When Rb$_2$LiZrOF$_5$ (I4mm) is calculated with DFT (PBEsol) (remark: without LO-TO splitting), the highest optical phonon frequency at Γ is 732 1/cm. We ran SevenNet-0+D3(BJ) (machine-learned potential) on dehydroxylated pyrophyllite (Al$_2$Si$_4$O$_{11}$) (P-1) (remark: without LO-TO splitting) and found that its highest optical phonon frequency at Γ is 1095 1/cm. When coesite (SiO$_2$) (-1% (010) biaxial strain) is calculated with DFT (PBEsol) (remark: without LO-TO splitting), the highest optical phonon frequency at Γ is 1203 1/cm. As measured, unstrained SiO2 (rutile (stishovite), P42/mnm) has a highest zone-centre phonon of 967 cm⁻¹ (Raman scattering). When beta-PbO$_2$ (P4$_2$/mnm) is calculated with DFT (PBEsol) (remark: without LO-TO splitting), the highest optical phonon frequency at Γ is 624 1/cm. In experiments on it, the highest zone-centre phonon is 653 cm⁻¹ (Raman). When HgAl$_4$Sb$_4$S (R3m) is calculated with DFT (r2SCAN) (remark: without LO-TO splitting), the highest optical phonon frequency at Γ is 446 1/cm. When Hg$_2$InAlI$_4$ (P1) is calculated with hybrid DFT (HSE06) (remark: without LO-TO splitting), the highest optical phonon frequency at Γ is 338 1/cm. When CaAuAs (P-6m2) (uniaxial strain ε = +3% along [1-100]) is calculated with optPBE-vdW (remark: without LO-TO splitting), the highest optical phonon frequency at Γ is 172 1/cm. We ran PET-OMAD-S (machine-learned potential) on La3Bi2Te (Immm) (remark: without LO-TO splitting) and found that its highest optical phonon frequency at Γ is 124 1/cm. When MgLaCu2Zn2 (P-3m1, no. 164) (constrained to the MgLaAu2Zn2 lattice) is calculated with SevenNet-0 (machine-learned potential) (remark: without LO-TO splitting), the highest optical phonon frequency at Γ is 179 1/cm. We ran MACE-MPA-0 (machine-learned potential) on Mo$_2$CrMn$_3$ (R-3m) (-0.5% (0001) biaxial strain) (remark: without LO-TO splitting) and found that its highest optical phonon frequency at Γ is 257 1/cm. We ran DFT (r2SCAN) on MgCdHgZnS$_4$ (Pm) (remark: without LO-TO splitting) and found that its highest optical phonon frequency at Γ is 352 1/cm. When CuAlTe$_2$ (I-42d) (at 0.5 gigapascals) is calculated with DFT (PBEsol) (remark: without LO-TO splitting), the highest optical phonon frequency at Γ is 320 1/cm.